Calculated properties

Calculations on TiTa2NbC4 in I-4m2 with DFT (r2SCAN) yield a lattice constant a of 4.436 Å, a lattice constant c of 8.876 Å, a density of 10.47 g/cm³ and a mean distance to the nearest neighbour of 2.205 Å.

Measurements on Ge (Fd-3m) find a = 5.66 Å (diamond, 300 K) and a density of 5.32 g/cm³ (fcc, 293 K). With DFT (PBEsol), we obtain for germanium-I a lattice constant a of 5.671 Å, a density of 5.289 g/cm³, a mean distance to the nearest neighbour of 2.456 Å, a shortest distance from Ge to its first shell of neighbours of 2.456 Å and a longest distance from Ge to its first shell of neighbours of 2.456 Å.

Measurements on OsSb2 (Pnnm) find a = 5.938, b = 6.696, c = 3.204 Å (298 K, diffraction, on the paper's own axes) and a density of 11.45 g/cm³ (loellingite). With DFT (PBEsol), we obtain for marcasite-type osmium diantimonide a lattice constant a of 5.956 Å, a lattice constant b of 6.689 Å, a lattice constant c of 3.205 Å, a density of 11.28 g/cm³ and a mean distance to the nearest neighbour of 2.622 Å.

In the lab, SnO2 (P42/mnm) shows a = 4.72, c = 3.16 Å (rutile type) and a density of 6.8 g/cm³ (cassiterite, natural mineral, specific gravity). Calculations on rutile tin(IV) oxide in P42/mnm with DFT (PBEsol) yield a lattice constant a of 4.770 Å, a lattice constant c of 3.213 Å, a density of 6.846 g/cm³ and a mean distance to the nearest neighbour of 2.066 Å.

With DFT (PBEsol), we obtain for ordered Sc0.5In0.5N in P-4m2 (-2% (001) biaxial strain) a lattice constant a of 3.424 Å, a lattice constant c of 4.971 Å, a density of 5.350 g/cm³, a mean distance to the nearest neighbour of 2.098 Å, a shortest distance from In to its first shell of neighbours of 2.152 Å and a longest distance from In to its first shell of neighbours of 2.152 Å.

Experimentally, Pd (Fm-3m) has a = 3.89 Å (cubic) and a density of 12 g/cm³ (at STP). With DFT (PBEsol), we obtain for face-centered cubic palladium a lattice constant a of 3.880 Å, a density of 12.10 g/cm³ and a mean distance to the nearest neighbour of 2.743 Å.

As measured, CaZn2Sb2 (P-3m1) has a = 4.434, c = 7.449 Å (trigonal CaAl2Si2 type, 173 K, single crystal x-ray diffraction). Calculations on CaZn2Sb2 in P-3m1 with DFT (r2SCAN) yield a lattice constant a of 4.444 Å, a lattice constant c of 7.469 Å, a density of 5.385 g/cm³ and a mean distance to the nearest neighbour of 2.794 Å.

Experimentally, YPtSb (F-43m) at ambient pressure has a = 6.516 Å (diffraction). Calculations on half-Heusler yttrium platinum antimonide (1 GPa) with DFT (PBEsol) yield a lattice constant a of 6.510 Å, a density of 9.770 g/cm³, a mean distance to the nearest neighbour of 2.819 Å, a shortest distance from Y to its first shell of neighbours of 2.819 Å, a longest distance from Y to its first shell of neighbours of 2.819 Å and a change in volume of -0.870 %.

In the lab, Be (HCP, P63/mmc) at ambient pressure shows a density of 1.85 g/cm³ (298 K). In the lab, Be (hexagonal, P63/mmc) at ambient pressure shows a = 2.286, c = 3.583 Å (298 K). Calculations on beryllium in P63/mmc (5 GPa) with DFT (PBEsol) yield a lattice constant a of 2.223 Å, a lattice constant c of 3.523 Å, a density of 1.984 g/cm³, a mean distance to the nearest neighbour of 2.180 Å, a shortest distance from Be to its first shell of neighbours of 2.180 Å and a longest distance from Be to its first shell of neighbours of 2.223 Å.

In the lab, YIn3 (Pm-3m) shows a = 4.593 Å. Calculations on AuCu3-type YIn3 in Pm-3m with DFT (PBEsol) yield a lattice constant a of 4.565 Å, a density of 7.562 g/cm³, a mean distance to the nearest neighbour of 3.228 Å, a shortest distance from In to its first shell of neighbours of 3.228 Å and a longest distance from In to its first shell of neighbours of 3.228 Å.

As measured, ScF3 (Pm-3m) has a = 4.013 Å (300 K, diffraction) and a density of 2.5 g/cm³. With DFT (r2SCAN), we obtain for ScF3 in Pm-3m a lattice constant a of 4.042 Å, a density of 2.564 g/cm³ and a mean distance to the nearest neighbour of 2.021 Å.

In the lab, unstrained Y (P63/mmc) shows a density of 4.47 g/cm³. In the lab, unstrained Y (α, hcp, P63/mmc) shows a = 3.647, c = 5.731 Å. With DFT (PBEsol), we obtain for hexagonal close-packed yttrium (+1.5% (11-20) biaxial strain) a lattice constant a of 3.630 Å, a lattice constant c of 5.681 Å, a density of 4.610 g/cm³, a mean distance to the nearest neighbour of 3.521 Å, a shortest distance from Y to its first shell of neighbours of 3.521 Å and a longest distance from Y to its first shell of neighbours of 3.630 Å.

In experiments on Cs2SiF6 (Fm-3m), a = 8.88 Å (K2PtCl6 type). Calculations on cesium silicofluoride in Fm-3m with DFT (r2SCAN) yield a lattice constant a of 8.866 Å, a density of 3.888 g/cm³ and a mean distance to the nearest neighbour of 2.031 Å.

Experimentally, Cu2O (Pn-3m) has a = 4.27 Å (cuprite, 299 K) and a density of 6 g/cm³ (cubic). Calculations on red copper oxide in Pn-3m with DFT (r2SCAN) yield a lattice constant a of 4.257 Å, a density of 6.160 g/cm³, a mean distance to the nearest neighbour of 1.843 Å, a shortest distance from O to its first shell of neighbours of 1.843 Å and a longest distance from O to its first shell of neighbours of 1.843 Å.

As measured, Zr2N2S (P-3m1) has a = 3.605, c = 6.421 Å (powder, diffraction). With DFT (r2SCAN), we obtain for Zr2N2S in P-3m1 a lattice constant a of 3.619 Å, a lattice constant c of 6.438 Å, a density of 5.514 g/cm³ and a mean distance to the nearest neighbour of 2.275 Å.

In the lab, KHF2 (tetragonal, I4/mcm) at ambient pressure shows a = 5.681, c = 6.824 Å and a density of 2.37 g/cm³ (298 K). With DFT (PBEsol), we obtain for tetragonal potassium acid fluoride (4 GPa) a lattice constant a of 5.451 Å, a lattice constant c of 6.439 Å, a density of 2.712 g/cm³, a mean distance to the nearest neighbour of 1.513 Å, a shortest distance from K to its first shell of neighbours of 2.631 Å and a longest distance from K to its first shell of neighbours of 2.631 Å.

In the lab, SrMg2 (P63/mmc) shows a = 6.475, c = 10.433 Å. With DFT (PBEsol), we obtain for SrMg2 Laves phase (remark: doubtful: the k-mesh, or the interpolation on it, may be too coarse) a lattice constant a of 6.443 Å and a lattice constant c of 10.16 Å.

As measured, Li (Fm-3m) has a = 4.379 Å (β, fcc) and a density of 0.5445 g/cm³ (ccp, 78 K). With DFT (PBEsol), we obtain for fcc elemental lithium a lattice constant a of 4.324 Å, a density of 0.570 g/cm³ and a mean distance to the nearest neighbour of 3.057 Å.

Measurements on unstrained BN (wurtzite (B4), P63mc) find a = 2.55, c = 4.215 Å (X-ray powder diffraction). Measurements on unstrained BN (wurtzite, P63mc) find a density of 3.48 g/cm³ (300 K). Calculations on w-boron nitride (+0.8% (11-20) biaxial strain) with DFT (PBEsol) yield a lattice constant a of 2.557 Å, a lattice constant c of 4.239 Å, a density of 3.452 g/cm³, a mean distance to the nearest neighbour of 1.563 Å, a shortest distance from B to its first shell of neighbours of 1.563 Å and a longest distance from B to its first shell of neighbours of 1.588 Å.

In experiments on LiI (Fm-3m), a = 6 Å (rock salt, X-ray diffraction) and the density is 4.061 g/cm³ (single crystal, 298 K). With DFT (r2SCAN), we obtain for rock-salt lithium iodide a lattice constant a of 5.995 Å, a density of 4.126 g/cm³, a mean distance to the nearest neighbour of 2.998 Å, a shortest distance from Li to its first shell of neighbours of 2.998 Å and a longest distance from Li to its first shell of neighbours of 2.998 Å.

Experimentally, ScN (Fm-3m) at ambient pressure has a = 4.509 Å (diffraction). Experimentally, ScN (cubic, Fm-3m) at ambient pressure has a density of 4.21 g/cm³ (theoretical (fully dense) density). Calculations on rock-salt ScN in Fm-3m (at 3 GPa) with DFT (PBEsol) yield a lattice constant a of 4.452 Å, a density of 4.438 g/cm³, a mean distance to the nearest neighbour of 2.226 Å, a shortest distance from Sc to its first shell of neighbours of 2.226 Å, a longest distance from Sc to its first shell of neighbours of 2.226 Å and a change in volume of -1.355 %.

As measured, TiAl (tetragonal P4/mmm) has a = 2.831, c = 4.067 Å (phase in multiphase Ta-doped Ti-Al alloy, XRD Rietveld refinement). As measured, unstrained TiAl (γ, tetragonal, P4/mmm) has a density of 3.84 g/cm³. With DFT (PBEsol), we obtain for γ-TiAl in P4/mmm (+1.5% biaxial strain in the (001) plane) a lattice constant a of 2.836 Å, a lattice constant c of 3.976 Å, a density of 3.886 g/cm³, a mean distance to the nearest neighbour of 2.824 Å, a shortest distance from Al to its first shell of neighbours of 2.824 Å and a longest distance from Al to its first shell of neighbours of 2.836 Å.

As measured, SrTe (Fm-3m) has a = 6.66 Å (cF8) and a density of 4.83 g/cm³ (rock-salt). Calculations on rock-salt strontium monotelluride with DFT (PBEsol) yield a lattice constant a of 6.600 Å, a density of 4.973 g/cm³, a mean distance to the nearest neighbour of 3.300 Å, a shortest distance from Te to its first shell of neighbours of 3.300 Å and a longest distance from Te to its first shell of neighbours of 3.300 Å.

In the lab, Li3Sb (Fm-3m) shows a = 6.572 Å (β, BiF3 type) and a density of 3.34 g/cm³ (β, BiF3 type, X-ray density). Calculations on β-trilithium antimonide with DFT (PBEsol) yield a lattice constant a of 6.487 Å, a density of 3.470 g/cm³, a mean distance to the nearest neighbour of 2.809 Å, a shortest distance from Sb to its first shell of neighbours of 2.809 Å and a longest distance from Sb to its first shell of neighbours of 2.809 Å.

With DFT (PBEsol), we obtain for AlBN2 in R3m (-3% (11-20) biaxial strain) a lattice constant a of 2.799 Å, a lattice constant c of 13.60 Å, a density of 3.466 g/cm³, a mean distance to the nearest neighbour of 1.600 Å, a shortest distance from Al to its first shell of neighbours of 1.779 Å and a longest distance from Al to its first shell of neighbours of 1.834 Å.

In experiments on TlBiS2 (R-3m) at ambient pressure, a = 4.104, c = 21.872 Å (295 K, diffraction). With DFT (PBEsol), we obtain for thallium bismuth disulfide in R-3m (2 GPa) a lattice constant a of 4.040 Å, a lattice constant c of 21.34 Å, a density of 7.884 g/cm³, a mean distance to the nearest neighbour of 2.874 Å, a shortest distance from Bi to its first shell of neighbours of 2.810 Å and a longest distance from Bi to its first shell of neighbours of 2.810 Å.

In experiments on GaAs (zincblende, F-43m) at ambient pressure, a = 5.653 Å (300 K) and the density is 5.316 g/cm³ (300 K). Calculations on zinc-blende gallium monoarsenide (1 GPa) with DFT (PBEsol) yield a lattice constant a of 5.664 Å, a density of 5.287 g/cm³, a mean distance to the nearest neighbour of 2.453 Å, a shortest distance from Ga to its first shell of neighbours of 2.453 Å, a longest distance from Ga to its first shell of neighbours of 2.453 Å and a change in volume of -1.337 %.

In experiments on AuZn (Pm-3m), a = 3.152 Å (CsCl type (B2)). With DFT (PBEsol), we obtain for B2 AuZn in Pm-3m a lattice constant a of 3.129 Å, a density of 14.23 g/cm³, a mean distance to the nearest neighbour of 2.709 Å, a shortest distance from Au to its first shell of neighbours of 2.709 Å and a longest distance from Au to its first shell of neighbours of 2.709 Å.

In the lab, ZnTe (F-43m) at ambient pressure shows a = 6.101 Å. In the lab, ZnTe (zincblende, F-43m) at ambient pressure shows a density of 5.7 g/cm³. Calculations on ZnTe in F-43m (at 4 GPa) with DFT (PBEsol) yield a lattice constant a of 5.937 Å, a density of 6.127 g/cm³, a mean distance to the nearest neighbour of 2.571 Å, a shortest distance from Te to its first shell of neighbours of 2.571 Å, a longest distance from Te to its first shell of neighbours of 2.571 Å and a change in volume of -6.196 %.

Measurements on NaN3 (R-3m) at ambient pressure find a = 3.646, c = 15.223 Å (diffraction) and a density of 1.85 g/cm³ (298 K). With DFT (r2SCAN), we obtain for β-sodium azide (3 GPa) a lattice constant a of 3.432 Å, a lattice constant c of 15.23 Å, a density of 2.085 g/cm³, a mean distance to the nearest neighbour of 1.483 Å, a shortest distance from Na to its first shell of neighbours of 2.405 Å and a longest distance from Na to its first shell of neighbours of 2.405 Å.

Measurements on NaTiS2 (R-3m) find a = 3.469, c = 20.58 Å (diffraction). With DFT (PBEsol), we obtain for sodium titanium disulfide in R-3m a lattice constant a of 3.475 Å, a lattice constant c of 20.10 Å, a density of 3.200 g/cm³ and a mean distance to the nearest neighbour of 2.540 Å.

With DFT (PBEsol), we obtain for Hf2CN in P-3m1 a lattice constant a of 3.169 Å, a lattice constant c of 5.459 Å, a density of 13.39 g/cm³ and a mean distance to the nearest neighbour of 2.276 Å.